DFT results

* Na2Ga2As3 (P2_1/c): DFT-r2SCAN V/N 22.8 Å³/atom [lab value: volume 22.81 Å³/atom (diffraction)]
* Ti5Ga4 (P6_3/mcm): DFT-r2SCAN Drude plasma frequency 2.45 eV, rms Fermi velocity ⟨v_F²⟩^(1/2) 2.10 ×10⁵ m/s, ρ·λ 18.7 ×10⁻¹⁶ Ω m², minimum plasma energy ħω_p 1.75 eV, largest principal plasma frequency 3.46 eV, ρ0λ along the best axis 10.1 ×10⁻¹⁶ Ω m²
* SiOF2 (Pbcm): r²SCAN+rVV10 (remark: elastically unstable) elastic constant C44 22.9 GPa, elastic constant C55 11.4 GPa, elastic constant C66 -14.0 GPa
* HfCoIr (Imma): DFT-r2SCAN reflectance at a wavelength of 450 nm 60 %, reflectance at a wavelength of 550 nm 60 %, reflectance at a wavelength of 633 nm 61 %, reflectance at a wavelength of 650 nm 61 %
* C4H12Cl3N4O2Rh (P-1): r²SCAN+rVV10 shifted to the HSE06 gap static refractive index n(0) 1.72, optical dielectric constant 2.97, refractive index at 589 nm 1.75, Δn (long-wavelength limit) 0.079, birefringence at a wavelength of 589 nm 0.086, Abbe value 34
* ScMgRhPd (F-43m): DFT-r2SCAN unscreened free-carrier plasma energy ħω_p 4.35 eV, ħω of the lowest plasmon 11.59 eV, negative of the ratio of the real to the imaginary part of the permittivity at 633 nm 0.63, αs (opaque sample) 37 %, luminous transmittance T_lum for a 10 nm thin film 38 %, average interband ε₂ between 800 and 2500 nm 35
* Y12Co6Sn (Im-3): DFT-r2SCAN net magnetization 0.03 μB per atom
* SrHfV2O8 (C2/m): DFT-r2SCAN modulus of elasticity in shear 32.8 GPa, Young's modulus 82.8 GPa, Poisson's ratio 0.26, D_calc 4.48 g/cm3, bulk modulus 48.5 GPa, A^U 1.4